Calculated properties

SnZnN2 [P-6m2] was studied in r2SCAN+D3(BJ)-ATM, where its ΔEf equals 0.71 eV atom⁻¹.
Within PBEsol, NiAs-type PtSb [P63/mmc] (initial space group P63/mmc) is found to have a ΔEf of -0.42 eV atom⁻¹. Experimentally, it has a formation enthalpy of -105 kJ/mol, or -0.545 eV/atom (298.15 K, direct synthesis calorimetry).
Within PBEsol, Ga3P2As [Imm2] is found to have a ΔEf of -0.37 eV atom⁻¹.
ordered Cd0.25Hg0.25Zn0.5Se [P3m1] was studied in PET-OMAD-S (machine-learned potential), where its ΔEf equals -0.50 eV atom⁻¹.
BiTaK2O6 [Amm2] was studied in r2SCAN+D3(BJ)-ATM, where its ΔEf equals -2.10 eV atom⁻¹.
Within PBE, AlGa5PAs5 [Pm] is found to have a ΔEf of -0.38 eV atom⁻¹.
AgCs2SbCl6 [P4/mmm] was studied in PBE, where its ΔEf equals -1.30 eV atom⁻¹.
Sn2PbCaO6 [Pmm2] was studied in WC (remark: doubtful: it includes the strain energy of another functional's geometry), where its ΔEf equals -1.86 eV atom⁻¹.
Bi2O2Te [I4/mmm] was studied in PBE, where its ΔEf equals -0.90 eV atom⁻¹.
ordered In0.5Ga0.5As0.5Sb0.5 [P2221] was studied in r2SCAN, where its ΔEf equals -0.28 eV atom⁻¹.
perovskite CdVO3 [Pnma] was studied in revTPSS (remark: doubtful: it includes the strain energy of another functional's geometry), where its ΔEf equals -1.82 eV atom⁻¹.
ScSbSe3 [R3m] was studied in r2SCAN (remark: doubtful: it includes the strain energy of another functional's geometry), where its ΔEf equals -0.54 eV atom⁻¹.
RbIn3Se2 [P6/mmm] was studied in PBE, where its ΔEf equals -0.33 eV atom⁻¹.
Within LDA, PtSTe [P-6m2] (remark: doubtful: it includes the strain energy of another functional's geometry) is found to have a ΔEf of -0.05 eV atom⁻¹.
PdCoSi [P-62m] (moments aligned ferromagnetically) was studied in LDA (remark: doubtful), where its ΔEf equals -0.58 eV atom⁻¹.
SnTaS2Se2 [P3m1] was studied in rev-vdW-DF2, where its ΔEf equals -0.65 eV atom⁻¹.
GeSb2Te4 [I-4m2] was studied in LDA, where its ΔEf equals 0.03 eV atom⁻¹. Experiment gives GeSb2Te4 (phase not stated) a formation enthalpy of -92 kJ/mol, or -0.136 eV/atom.
BiNi3Mn3P2 [P-6] was studied in PBEsol (remark: doubtful: it includes the strain energy of another functional's geometry), where its ΔEf equals -0.25 eV atom⁻¹.
AlIn2SbAs2 [I-4m2] was studied in LDA, where its ΔEf equals -0.23 eV atom⁻¹.
HfNb2N3 [P-3m1] was studied in PBE (remark: doubtful: it includes the strain energy of another functional's geometry), where its ΔEf equals -1.33 eV atom⁻¹.
AlGaTe3 [C2/m] was studied in rev-vdW-DF2 (remark: doubtful: it includes the strain energy of another functional's geometry), where its ΔEf equals -0.27 eV atom⁻¹.
Within MACE-MPA-0 (machine-learned potential), SbTaBi2I2 [P-6m2] (remark: doubtful: it includes the strain energy of another functional's geometry) is found to have a ΔEf of 0.20 eV atom⁻¹.
Within PBE, YAu2 [I4/mmm] is found to have a ΔEf of -0.88 eV atom⁻¹. In the lab, YAu2 (I4/mmm) shows a formation enthalpy of -253.8 kJ/mol (high-temperature direct synthesis calorimetry).
Within PBE, Cu5Ni5La2 [Pmmm] is found to have a ΔEf of -0.25 eV atom⁻¹.